Computed values

PET-OMAD-S (machine-learned potential) run on Bi4P (I4/mmm, tetragonal) (remark: doubtful: it relaxed to a cell whose proportions differ from the given one's by over 8%) finished: lowest zone-centre optic mode frequency (negative when imaginary) = -85.09 1/cm
LDA run on Sn2SiC (R3m, rhombohedral) finished: average volume per atom = 19.0 Å3/atom
PBE run on PbI2 (P42/mnm) (remark: without LO-TO splitting) finished: ω_max(Γ) = 105 1/cm; vs experiment: PbI2 (P-3m1): highest zone-centre phonon 93.97 cm⁻¹ (film, Raman spectroscopy)
r²SCAN+D4 run on Al2SeS, sheet (remark: doubtful) finished: hole effective mass (harmonic mean over directions) = 2.628 m_0
LAK run on ZrSe2 (P42/nmc, tetragonal) (remark: doubtful: it includes the strain energy of another functional's geometry) finished: formation energy from the elements = -1.17 eV/atom
MACE-MPA-0 (machine-learned potential) run on ordered Hf0.5Ti0.5O2 (I-4m2, tetragonal), -2.4% biaxial strain in the (001) plane, other dimensions held finished: lowest zone-centre optic mode frequency (negative when imaginary) = 42.98 1/cm
PBE run on EuFe2PAs (I4mm, tetragonal) finished: average volume per atom = 16.1 Å3/atom
PET-OMAD-S (machine-learned potential) run on HfZr2O6 (C2, monoclinic) finished: average volume per atom = 24.7 Å3/atom
PBE run on Ti4NbN5 (I4/m, tetragonal), +3% biaxial strain in the (001) plane finished: electronic DOS in a window of about ±0.2 eV centered on the Fermi energy = 0.431 states/eV per atom, strain energy E_s = 30.89 meV per atom, average in-plane normal stress (+ tensile, − compressive) = 15.48 GPa
LDA run on L10 NiFe, +1.5% uniaxial strain along [100] finished: electronic DOS in a window of about ±0.2 eV centered on the Fermi energy = 0.724 states/eV per atom, mean Fermi velocity ⟨v_F⟩ = 4.042 10⁵ m/s, spin polarisation of the electronic states near the Fermi level = -10.01 %, maximum local spin moment = 2.373 μ_B, strain energy E_s = 2.193 meV per atom, uniaxial stress (tension positive) = 4.723 GPa; vs experiment: unstrained Fe0.5Ni0.5 (alloy, Fm-3m): ordered moment 2.6 μB (for Fe, neutron diffraction and magnetometry)
PBE run on BiPb2NbO6 (P4/mmm, tetragonal) finished: average volume per atom = 15.7 Å3/atom
PBEsol run on GaAlB2N4 (Amm2), +1% uniaxial strain along [100] finished: calculated electronic band gap = 3.09 eV
r²SCAN+rVV10 run on Ti3MoSi3Ge (Pm), -2% uniaxial strain along [100] finished: electronic DOS in a window of about ±0.2 eV centered on the Fermi energy = 0.514 states/eV per atom
PBEsol run on Ti4VCN4 (Immm, orthorhombic), -0.8% biaxial strain in the (001) plane finished: electronic DOS in a window of about ±0.2 eV centered on the Fermi energy = 0.436 states/eV per atom, strain energy E_s = 2.464 meV per atom, average in-plane normal stress (+ tensile, − compressive) = -5.280 GPa
PW91 run on TaNbAsP (Imm2), -3.6% biaxial strain in the (010) plane, other dimensions held finished: electronic DOS in a window of about ±0.2 eV centered on the Fermi energy = 0.137 states/eV per atom
r²SCAN run on Hf3N4 (I-43d, cubic) finished: average volume per atom = 15.3 Å3/atom